{"formula": "PdIn15Sb16", "sg": "I-43m", "xc": "r²SCAN+rVV10", "remark": "doubtful", "maximum local spin moment [μ_B]": 0.043}
{"formula": "NiCO5", "sg": "P1", "xc": "LDA", "maximum local spin moment [μ_B]": 0.000}
{"formula": "BaPb2C2O6F2", "sg": "R-3m", "case": "In substituting for Pb, 1 in 8", "xc": "r²SCAN+D3(BJ)", "remark": "doubtful: the result may have an error that comes from the set-up or the analysis", "maximum local spin moment [μ_B]": 0.180}
{"formula": "Au3NiKC6N6", "sg": "P312", "xc": "vdW-DF2", "maximum local spin moment [μ_B]": 1.590}
{"formula": "SrMnZrN3", "sg": "P21/m", "case": "(010) surface, 9.9 Å film", "xc": "HSE06", "maximum local spin moment [μ_B]": 2.352}
{"formula": "CuCoCa2N2", "sg": "Pmmm", "xc": "r²SCAN+rVV10", "maximum local spin moment [μ_B]": 1.446}
{"formula": "MoMnAs", "sg": "F-43m", "case": "(110) surface, 11.9 Å film", "xc": "r²SCAN+rVV10", "remark": "doubtful", "maximum local spin moment [μ_B]": 3.141}
{"formula": "Ni2CaP2O8", "sg": "R-3", "xc": "r²SCAN", "maximum local spin moment [μ_B]": 1.699}
{"formula": "CrLaS3(010)", "sg": "Pnma", "case": "5.7-Å-thick slab", "xc": "HSEsol", "maximum local spin moment [μ_B]": 2.957}
{"formula": "CuB2C8N8", "sg": "C2/m", "xc": "rVV10", "maximum local spin moment [μ_B]": 0.699}
{"formula": "AlCrLa3S7", "sg": "P63", "xc": "WC", "maximum local spin moment [μ_B]": 3.435}
{"formula": "Bi2MnSr", "sg": "C2", "xc": "PBEsol", "remark": "doubtful", "maximum local spin moment [μ_B]": 3.851, "experimental value": "Bi2MnSr (I4/mmm): ordered moment = 3.75 μB (single crystal, for Mn, 10 K, single-crystal neutron diffraction)"}
{"formula": "1T-NiLi2O2(0001)", "case": "14.8-Å-thick slab", "xc": "WC", "maximum local spin moment [μ_B]": 1.548}
{"formula": "Co2TeO3Cl2", "sg": "P21/m", "case": "nanosheet, 2 ML", "xc": "r²SCAN", "maximum local spin moment [μ_B]": 2.589}
{"formula": "Fe2O3", "sg": "R-3c", "xc": "HSEsol", "maximum local spin moment [μ_B]": 0.947, "experimental value": "ordered moment = 4.9 μB (hematite, for Fe, bulk)"}
{"formula": "MnCaF6", "sg": "Fm-3m", "xc": "PBEsol+U", "maximum local spin moment [μ_B]": 2.861}
{"formula": "OsRb2F2Cl4", "sg": "C2/m", "xc": "PBEsol", "maximum local spin moment [μ_B]": 1.056}
{"formula": "Ni3Co3ZrSi6", "sg": "Cmm2", "xc": "LDA", "remark": "doubtful: the smearing may have much effect on the result", "maximum local spin moment [μ_B]": 0.000}
{"formula": "CrInCs2I2Cl4", "sg": "I4/mmm", "xc": "HSE06", "maximum local spin moment [μ_B]": 2.994}
{"formula": "Cs16SeCl11Br4", "sg": "C2/m", "xc": "LDA", "maximum local spin moment [μ_B]": 0.840}
{"formula": "Li2NaSb", "sg": "Fm-3m", "case": "neutral antisite lithium on the antimony sublattice, simulation box of 32 atoms", "xc": "r²SCAN+SOC", "maximum local spin moment [μ_B]": 0.017}
{"formula": "HMnOCl", "sg": "Cmc21", "xc": "LDA", "maximum local spin moment [μ_B]": 4.781}
{"formula": "KIrF6", "sg": "R-3m", "case": "(11-20) surface, 7.6 Å film", "xc": "r²SCAN+rVV10", "maximum local spin moment [μ_B]": 1.045}
{"formula": "SnV3Se8", "sg": "P-3m1", "xc": "HSE06+D3(BJ)", "maximum local spin moment [μ_B]": 1.562}
{"formula": "Pt3V2Se5Te5", "sg": "Cm", "case": "nanosheet, 2 ML", "xc": "HSE06+D3(BJ)", "maximum local spin moment [μ_B]": 1.419}
{"formula": "NaMnSi2O6", "sg": "C2/c", "case": "(001) surface, 10.4 Å film", "xc": "PBEsol", "maximum local spin moment [μ_B]": 3.382}
{"formula": "Zn8S3Se3Te2", "sg": "P3m1", "case": "neutral zinc vacancy (site 4 of 8), simulation box of 48 atoms", "xc": "LDA", "maximum local spin moment [μ_B]": 0.000}
{"formula": "RuLa2SrO6", "sg": "R-3", "xc": "optB88-vdW", "maximum local spin moment [μ_B]": 1.398}
{"formula": "TiAu2Al", "sg": "P4/mmm", "case": "(110) surface, 8.6 Å film", "xc": "r²SCAN+rVV10", "maximum local spin moment [μ_B]": 1.291}
{"formula": "cotunnite HfO2", "case": "ruthenium substitutional on hafnium, 1/8 substitution", "xc": "PBEsol", "remark": "doubtful: differences from other cells or methods may come from unequal k-meshes, smearings or other settings", "maximum local spin moment [μ_B]": 1.200}
{"formula": "AuCoS2", "sg": "R-3m", "case": "(10-10) surface, 3.8 Å film", "xc": "PBEsol+SOC", "maximum local spin moment [μ_B]": 0.472, "max. abs. orbital moment on a single atom [μ_B]": 0.038}
{"formula": "VZrHfS6", "sg": "Cm", "case": "nanosheet, 2 ML", "xc": "HSEsol", "maximum local spin moment [μ_B]": 1.073}